{"formula": "Sr₂ZnN₂", "sg": "#139", "case": "substitutional silver impurity at the zinc site (Ag_Zn), 1/5 substitution", "xc": "PBEsol", "lattice parameter a [Å]": 3.797, "unit-cell parameter c [Å]": 12.84, "doped-site bond distance d_avg, averaged over the 2 nearest neighbours [Å]": 2.026, "atomic volume change ΔΩ/Ω0 [%]": 0.216}
{"formula": "ordered Ga₁.₅Al₄.₅O₈N", "sg": "#1", "case": "mid pair", "xc": "PBEsol", "lattice parameter a [Å]": 6.444, "unit-cell edge length b [Å]": 7.431, "unit-cell parameter c [Å]": 7.473, "minimum distance between the two nitrogen atoms [Å]": 3.694}
{"formula": "double perovskite tricalcium tungstate", "case": "substitutional chlorine impurity at the oxygen site (Cl_O) (site 3 of 3), with 8.33% chlorine", "xc": "r2SCAN", "lattice parameter a [Å]": 5.778, "unit-cell edge length b [Å]": 5.927, "unit-cell parameter c [Å]": 9.842, "mean nearest-neighbor distance dNN of the dopant site [Å]": 2.575, "atomic volume change ΔΩ/Ω0 [%]": 6.440}
{"formula": "KLaTa₂O₆", "sg": "#65", "case": "substitutional fluorine impurity at the oxygen site (F_O) (site 1 of 3), 1/18 substitution", "xc": "PBEsol", "lattice parameter a [Å]": 5.694, "unit-cell edge length b [Å]": 5.691, "unit-cell parameter c [Å]": 8.058, "doped-site bond distance d_avg, averaged over the 2 nearest neighbours [Å]": 2.116, "atomic volume change ΔΩ/Ω0 [%]": 0.901}
{"formula": "ordered Zr₀.₅Ti₀.₅Si", "sg": "#31", "xc": "PBE", "lattice parameter a [Å]": 3.728, "unit-cell edge length b [Å]": 6.771, "unit-cell parameter c [Å]": 5.183, "ρ [g/cc]": 4.957, "average nearest-neighbor distance ⟨dNN⟩ [Å]": 2.545, "minimum nearest-neighbour distance [Å]": 2.443}
{"formula": "Au₂InSn", "sg": "#31", "xc": "PBEsol", "lattice parameter a [Å]": 4.066, "unit-cell edge length b [Å]": 7.576, "unit-cell parameter c [Å]": 5.520, "ρ [g/cc]": 12.26, "average nearest-neighbor distance ⟨dNN⟩ [Å]": 2.771, "minimum nearest-neighbour distance [Å]": 2.766}
{"formula": "InScO3", "sg": "R3c", "case": "Ce substituting for In, 1 in 8", "xc": "PBE", "lattice parameter a [Å]": 5.503, "unit-cell parameter c [Å]": 14.59, "doped-site bond distance d_avg, averaged over the 6 nearest neighbours [Å]": 2.355, "atomic volume change ΔΩ/Ω0 [%]": 1.433}
{"formula": "SnGe3Si2N8", "sg": "Imm2", "xc": "r2SCAN", "lattice parameter a [Å]": 5.785, "unit-cell edge length b [Å]": 5.830, "unit-cell parameter c [Å]": 8.220}
{"formula": "W2Se3Te", "sg": "P3m1", "case": "V substituting for W (next to 3 Se and 3 Te), 1 in 8", "xc": "rev-vdW-DF2", "lattice parameter a [Å]": 3.367, "unit-cell parameter c [Å]": 13.24, "doped-site bond distance d_avg, averaged over the 6 nearest neighbours [Å]": 2.583, "atomic volume change ΔΩ/Ω0 [%]": -0.366}
{"formula": "NbNiAl₂", "sg": "#119", "case": "substitutional silicon impurity at the aluminum site (Si_Al) (site 2 of 2), 1/18 substitution", "xc": "PBEsol", "lattice parameter a [Å]": 3.766, "unit-cell parameter c [Å]": 8.087, "doped-site bond distance d_avg, averaged over the 12 nearest neighbours [Å]": 2.712, "atomic volume change ΔΩ/Ω0 [%]": -0.480}
{"formula": "Hf₅VC₂N₄", "sg": "#8", "case": "substitutional zirconium impurity at the hafnium site (Zr_Hf) (site 3 of 5), 1/15 substitution", "xc": "PBEsol", "lattice parameter a [Å]": 10.51, "unit-cell edge length b [Å]": 3.188, "unit-cell parameter c [Å]": 8.958, "doped-site bond distance d_avg, averaged over the 6 nearest neighbours [Å]": 2.260, "atomic volume change ΔΩ/Ω0 [%]": 0.185}
{"formula": "natrite (sodium carbonate)", "xc": "PBEsol", "lattice parameter a [Å]": 8.851, "unit-cell edge length b [Å]": 5.292, "unit-cell parameter c [Å]": 6.014, "β angle of the conventional unit cell [deg]": 102.9, "measured": "a = 8.905, b = 5.237, c = 6.045 Å (on the paper's own axes)"}
{"formula": "NbWTe₄", "sg": "#187", "xc": "rev-vdW-DF2", "lattice parameter a [Å]": 3.600, "unit-cell parameter c [Å]": 13.91}
{"formula": "Fe₃NiB₂", "sg": "#42", "xc": "PBEsol", "lattice parameter a [Å]": 4.164, "unit-cell edge length b [Å]": 7.036, "unit-cell parameter c [Å]": 7.094, "ρ [g/cc]": 7.920, "average nearest-neighbor distance ⟨dNN⟩ [Å]": 2.118, "Fe–neighbour distance averaged over the 15 closest atoms [Å]": 2.458}
{"formula": "LaAgZnAs₂", "sg": "#156", "xc": "PBEsol", "lattice parameter a [Å]": 4.290, "unit-cell parameter c [Å]": 6.901, "ρ [g/cc]": 6.975, "average nearest-neighbor distance ⟨dNN⟩ [Å]": 2.667, "minimum nearest-neighbour distance [Å]": 2.573}
{"formula": "ZrMoS4", "sg": "R3m", "case": "Ta substituting for Zr, 1 in 4", "xc": "r²SCAN+D3(BJ)", "lattice parameter a [Å]": 3.334, "unit-cell parameter c [Å]": 36.49, "doped-site bond distance d_avg, averaged over the 6 nearest neighbours [Å]": 2.446, "atomic volume change ΔΩ/Ω0 [%]": -1.788}
{"formula": "HgReO3", "sg": "Pm-3m", "case": "Ga substituting for Re, 1 in 8", "xc": "r2SCAN", "lattice parameter a [Å]": 3.907, "doped-site bond distance d_avg, averaged over the 6 nearest neighbours [Å]": 1.984, "atomic volume change ΔΩ/Ω0 [%]": -0.512}
{"formula": "Pb₂Bi₂Te₅", "sg": "#164", "case": "substitutional aluminum impurity at the lead site (Al_Pb), 1/8 substitution", "xc": "r²SCAN+rVV10", "lattice parameter a [Å]": 4.463, "unit-cell parameter c [Å]": 18.34, "doped-site bond distance d_avg, averaged over the 3 nearest neighbours [Å]": 2.585, "atomic volume change ΔΩ/Ω0 [%]": -0.135}
{"formula": "SiS2-type beryllium bromide", "case": "substitutional selenium impurity at the bromine site (Se_Br), 1/20 substitution", "xc": "PBE+D3(BJ)", "lattice parameter a [Å]": 5.419, "unit-cell edge length b [Å]": 10.56, "unit-cell parameter c [Å]": 5.503, "doped-site bond distance d_avg, averaged over the 2 nearest neighbours [Å]": 2.200, "atomic volume change ΔΩ/Ω0 [%]": -0.937}
{"formula": "zinc sulphide (ZnS)", "sg": "#160", "xc": "PBE", "lattice parameter a [Å]": 3.852, "unit-cell parameter c [Å]": 37.83, "ρ [g/cc]": 3.994, "average nearest-neighbor distance ⟨dNN⟩ [Å]": 2.360, "minimum nearest-neighbour distance [Å]": 2.359, "measured": "a = 3.82, c = 37.44 Å (12R, hexagonal axes); ZnS (phase not stated): density 4.079 g/cm³ (300 K)"}
{"formula": "ordered Ga₀.₅Al₀.₅Sb", "sg": "#115", "case": "substitutional zinc impurity at the gallium site (Zn_Ga), 1/8 substitution", "xc": "PBE", "lattice parameter a [Å]": 4.395, "unit-cell parameter c [Å]": 6.216, "doped-site bond distance d_avg, averaged over the 4 nearest neighbours [Å]": 2.655, "atomic volume change ΔΩ/Ω0 [%]": -0.363}
{"formula": "LaMn₂Si₂", "sg": "#139", "case": "substitutional antimony impurity at the silicon site (Sb_Si), doped with 25% antimony and biaxially strained by -1.5% in the (001) plane", "xc": "PBEsol", "lattice parameter a [Å]": 3.907, "unit-cell parameter c [Å]": 11.15, "doped-site bond distance d_avg, averaged over the 4 nearest neighbours [Å]": 2.515, "atomic volume change ΔΩ/Ω0 [%]": 4.679}
{"formula": "TiSn₃Se₈", "sg": "#164", "xc": "PBE+D3(BJ)", "lattice parameter a [Å]": 3.761, "unit-cell parameter c [Å]": 23.75}
{"formula": "ordered Mg₀.₅Hg₀.₂₅Zn₀.₂₅Se", "sg": "#8", "xc": "PBEsol", "lattice parameter a [Å]": 15.44, "unit-cell edge length b [Å]": 4.184, "unit-cell parameter c [Å]": 7.217, "ρ [g/cc]": 5.062, "average nearest-neighbor distance ⟨dNN⟩ [Å]": 2.519, "β angle of the conventional unit cell [deg]": 117.5}